Computed values

compound, symmetry, system, functional, remark, result, measured
Mo1 Tc2 V8, "C2/m, #12", -, DFT-r2SCAN, -, ΔHf -0.25 eV/atom, -
Ga1 Ge1 Mn1, "P4/nmm, #129", -, r2SCAN+DMFT at 600 K with a fixed double counting, -, "minimum of the magnetic-ion character at the VBM and at the CBM (DMFT, 0 if gapless or if the gap is set by a wide band) 0.00 %; DMFT lasting moment m averaged over the Mn sites 2.26 μ_B", -
CaLa2S4, I-42d, -, G0W0 from r2SCAN (with r2SCAN's spin-orbit coupling added), -, calculated minimum direct band gap (G0W0+SOC) 3.56 eV; calculated energy difference between the lowest direct and fundamental quasiparticle gaps (G₀W₀ including spin–orbit coupling) 0.00 eV, -
Ca1 N10 Si7, "Pc, #7", -, DFT-r2SCAN, -, bulk modulus B 165 GPa, -
Bi3 O32 V16, "P1, #1", -, r2SCAN+U, -, ρ_calc 5.57 g/cm³; energy above the convex hull of competing phases 13 meV atom⁻¹, -
La2 O2 Sn1, "I4/mmm, #139", -, DFT-r2SCAN, -, mean atomic volume 23.9 A^3/atom, -
Mg5 S1 Te4, "Immm, #71", -, derived from diffusion Monte Carlo on cohesion (with LDA's fixed nodes) and from the RPA on formation and cohesion (on r2SCAN's orbitals), -, RPA underestimation of the cohesive energy 0.17 eV/atom, -
Co2 Ga3 La3, "C2/m, #12", -, DFT-PBEsol, -, magnetization M 0.00 μ_B/atom, -
scandium niobate, "I4_1/a, #88", -, DFT-r2SCAN, -, mean atomic volume 10.9 A^3/atom, -
Ni1 P2 Zr1, "P4/nmm, #129", -, DFT-r2SCAN, -, ΔHf -1.03 eV/atom, -
Al1 Fe3 Sc2, "P6_3/mmc, #194", (11-20) slab, DFT-r2SCAN, -, work function 3.80 eV, -
Ba1 Hg1 S2, "Pmc2_1, #26", -, an optimally tuned hybrid (PBE-based), -, tuned short-range Hartree–Fock exchange fraction 29.8 %; quadratic spread of the Wannier function used to tune the functional 2.69 Å², -
Ca5Al2Sb6, Pbam, -, HSE06 with spin-orbit coupling, -, difference between the direct and fundamental band gaps (HSE06+SOC) 0.00 eV; SOC-induced band gap narrowing (HSE06) 0.08 eV, -
Cr1 Cu1 Se4 Zr1, "Imma, #74", (0 1 0) slab, DFT-r2SCAN, -, surface energy 0.69 J/m2, -
Ba1 Ni12 Si6, "R-3m, #166", -, DFT-r2SCAN, -, ρ_calc 6.67 g/cm³; energy above the convex hull of competing phases 74 meV atom⁻¹; E_coh 4.96 eV/atom; D(EF) 0.58 per eV per atom, -
Al3 Ca2 Si1, "R-3m, #166", (01-15) slab, DFT-r2SCAN, -, surface energy 0.94 J/m2, -
Nb1 Rh1, "P4/mmm, #123", -, r2SCAN+rVV10, -, ρ_calc 10.47 g/cm³; energy above the convex hull of competing phases 1 meV atom⁻¹; E_coh 6.71 eV/atom; D(EF) 0.78 per eV per atom, -
Lu2FeAl3, R-3m, (11-20) surface, DFT-r2SCAN, -, work function 4.04 eV, -
delta-yttrium dihydride, -, -, DFT-r2SCAN, -, G 58 GPa; Young's modulus 143 GPa, "shear modulus = 56.6 GPa (polycrystal, resonant ultrasound spectroscopy), Young's modulus = 139 GPa (polycrystal, resonant ultrasound spectroscopy)"
α-germanium monosulfide, -, -, DFT-HSE06, -, calculated minimum direct band gap 1.70 eV; calculated Eg (with SOC) 1.68 eV, "smallest direct gap = 1.6 eV (single crystal, room-temperature absorption), band gap = 1.6 eV"
Ga5 V2, "P4/mbm, #127", -, revTPSS, -, mean atomic volume 14.8 A^3/atom, volume = 15.47 Å³/atom (diffraction)
Ca1 Ga2 Rh3, "P6/mmm, #191", -, DFT-r2SCAN, -, ρ_calc 7.91 g/cm³; energy above the convex hull of competing phases 3 meV atom⁻¹; E_coh 4.70 eV/atom; D(EF) 0.51 per eV per atom, -
La2 Mo1 O6, "P2_12_12_1, #19", -, DFT-r2SCAN, -, mean atomic volume 15.0 A^3/atom, La2 Mo1 O6 (I-42m): volume = 14.85 Å³/atom (diffraction)
CsLiSO3·2H2O, Cm, (111) surface, DFT-r2SCAN, may be polar, surface energy 0.32 J/m2, -
Cu1 La1 Pd1 Si2, "I-4m2, #119", -, DFT-r2SCAN, -, magnetization M 0.00 μ_B/atom, -
As4 Hg1 Mg1 Pb2, "I-4, #82", -, r2SCAN+rVV10, -, G 20 GPa; Young's modulus 53 GPa, -
Ga4 Mn3, "C2/m, #12", (0 1 0) slab, DFT-r2SCAN, -, work function 4.40 eV, -
HfCuSi2, P4/nmm, (111) surface, DFT-r2SCAN, -, surface energy 1.65 J/m2, -
Ga3 Te1, "R-3m, #166", -, r2SCAN+rVV10, -, mean atomic volume 22.0 A^3/atom, -
N2 Ta1 Y1, "Pnma, #62", (0 1 0) slab, DFT-r2SCAN, -, work function 3.48 eV, -
K4CdAs2, R-3m, -, r2SCAN+rVV10, -, ρ_calc 2.64 g/cm³; energy above the convex hull of competing phases -27 meV atom⁻¹; E_coh 2.12 eV/atom, -
Cs2Ta3Br9, C2/m, -, DFT-HSE06, -, calculated bandgap 1.87 eV, -